How well do first-principles methods describe Cr2GaC MAX phase?

### Lattice constant c
| source | value | notes |
|---|---|---|
| GGA-PBEsol | 12.38 Å | calculated |
| r²SCAN | 12.4 Å | calculated |
| lab | 12.61 Å | - |
| lab | 12.651 Å | Cr2AlC type |
| lab | 12.606 Å | 295 K, powder XRD |
| lab | 12.605 Å | powder XRD |

### Lattice constant a
| source | value | notes |
|---|---|---|
| r²SCAN | 2.847 Å | calculated |
| GGA-PBEsol | 2.831 Å | calculated |
| lab | 2.88 Å | MAX phase |

### Bulk modulus
| source | value | notes |
|---|---|---|
| SevenNet-0 (machine-learned potential) | 144.8 GPa | calculated |
| DFT-LDA | 217 GPa | calculated |
| HSE | 226.7 GPa | calculated |
| r²SCAN | 204.8 GPa | calculated |
| GGA-PBEsol | 191 GPa | calculated |
| lab | 188 GPa | MAX phase |

### Band gap
| source | value | notes |
|---|---|---|
| optB88-vdW | 0.00 eV | calculated |
| HSE | 0.00 eV | calculated |
| SCAN | 0.00 eV | calculated |
| AM05 | 0.00 eV | calculated |
| r²SCAN | 0.00 eV | calculated |
| GGA-PBEsol | 0.00 eV | calculated |
| revTPSS | 0.00 eV | calculated |
| DFT-LDA | 0.00 eV | calculated |
| r2SCAN+SOC | 0.00 eV | calculated |
| TM | 0.00 eV | calculated |
| GGA-PBE | 0.00 eV | calculated |
| r2SCAN+rVV10 | 0.00 eV | calculated |
| PW91 | 0.00 eV | calculated |
| MS1 | 0.00 eV | calculated |
| lab | 0 eV | Cr2AlC type, a metal, no gap |

### Density
| source | value | notes |
|---|---|---|
| DFT-LDA | 7.37 g/cm³ | calculated |
| r²SCAN | 7.049 g/cm³ | calculated |
| GGA-PBEsol | 7.17 g/cm³ | calculated |
| lab | 6.81 g/cm³ | theoretical density from lattice parameters |